We ran DFT (r2SCAN) on Br$_3$PSr$_3$ (space group Pm$\bar{3}$m) and found that its formation energy is -2.2 eV/atom.
When Al$_3$RhSc$_3$Si$_2$ (space group P$\bar{6}$2m) is calculated with MACE-MPA-0 (machine-learned potential), the formation energy is -0.9 eV/atom.
We ran WC on Ni$_2$SrZn$_3$ (space group P6/mmm) and found that its formation energy is -0.2 eV/atom.
When M'-O$_4$TaY (space group P2/c) is calculated with DFT (PBEsol), the formation energy is -3.3 eV/atom. In experiments on O4TaY (P2/c), the formation enthalpy is -2067 kJ/mol (M' monoclinic, powder, 298 K, oxide melt solution calorimetry with literature oxide enthalpies).
We ran DFT-LDA on AlB$_2$BaGaO$_7$ (space group R3) (remark: doubtful: it includes the strain energy of another functional's geometry) and found that its formation energy is -2.9 eV/atom.
When Cs$_2$I$_6$Po (space group I4/m) is calculated with PET-MAD-S 1.6 (machine-learned potential) (remark: doubtful), the formation energy is -1.2 eV/atom.
We ran PET-OMAD-S (machine-learned potential) on Ti2VPd3Ge3 (space group Amm2) (remark: not the ground state) and found that its formation energy is -0.6 eV/atom.
When MgLaAuGa (space group F-43m) is calculated with PET-OMat-S (machine-learned potential), the formation energy is -0.6 eV/atom.